DFT results

We ran GGA-PBEsol on Al₂Se₃ (aluminum selenide) (#9) and found that its V/N is 24.5 Å^3/atom. As measured, it has a volume of 24.63 Å³/atom (diffraction).
When cubic SrF2 (Fm-3m) (-1.5% biaxial strain in the (001) plane) is calculated with PET-OMat-S+D3(BJ) (machine-learned potential), the energy relative to the unstrained structure is 3.079 meV/atom and the avg. in-plane stress (+ = tension) is -2.040 GPa.
When BaSrZr₂O₆ (barium strontium zirconium oxide) (#225) ((111) plane strained biaxially by +1.6%, remaining dimensions unchanged) is calculated with HSE06@PBE, the computed minimum vertical band gap is 4.973 eV.
We ran GGA-PBEsol on TiSiO₄ (#216) (input structure in space group I4̄) and found that its E − E(F4̄3m) is 0.00 meV/atom.
We ran GGA-PBEsol on Au₄HfS₄ (gold hafnium sulfide) (#121) (remark: doubtful: it includes the strain energy of another functional's geometry) and found that its heat of formation is -0.29 eV atom⁻¹.
We ran SevenNet-0 (machine-learned potential) on antiperovskite Ca₃NBi (remark: without LO-TO splitting) and found that its highest phonon wavenumber at q = 0 (without LO–TO splitting) is 273 1/cm.
When PtZnO2 (P4/nmm) (-2.25% biaxial strain in the (001) plane) is calculated with HSE06@PBE, the computed minimum vertical band gap is 2.282 eV.
We ran LDA on HfTa intermetallic (#166) and found that its heat of formation is 0.23 eV atom⁻¹.